Calculated properties

Formula  Symmetry  Functional  Cell volume per atom [Å3/atom]  measured
InGaPSb  R3m, No. 160  MACE-MPA-0 (machine-learned potential)  28.7  -
B1 zinc selenide  -  PET-OMat-S (machine-learned potential)  19.5  ZnSe (F-43m): volume 22.55 Å³/atom (diffraction)
Na2PtH6  Fm-3m  PET-OMAD-S+D3(BJ) (machine-learned potential)  9.8  -
ordered Sn₀.₅Ge₀.₅O₂  P2, No. 3  DFT-PBE  17.1  -
alpha-Sn  Fd-3m  DFT-PBE  36.5  volume 34.19 Å³/atom (diffraction)
niobium digermanide (NbGe₂)  I4/mmm, No. 139  DFT-PBE  16.8  -
ordered NiGe₀.₅Si₀.₅  P2₁/m, No. 11  PET-OMat-S (machine-learned potential)  12.9  -
ZrNiSi₂  Pmn2₁, No. 31  PET-OMat-S (machine-learned potential)  14.5  -
Ti₂MnBe  Fm-3m, No. 225  DFT-PBE  13.1  -
NiCu₅  C2/m, No. 12  MEAM (force field)  11.6  -
RbAu₄In₂  I4/mcm, No. 140  PET-OMat-S (machine-learned potential)  24.7  volume 23.06 Å³/atom (293 K, diffraction)
Na2Li2InVO6  Cm  PBE+U  15.1  -
CaMgSe2  P4/mmm  DFT (LDA)  22.3  -
ordered Cd₀.₅Mg₀.₅Te  P3m1, No. 156  DFT-PBEsol  33.8  -
Cd2TeSe  P-4m2  bond-order (force field)  30.6  -
Cd3HgTe4  P-43m  DFT-PBE  36.9  -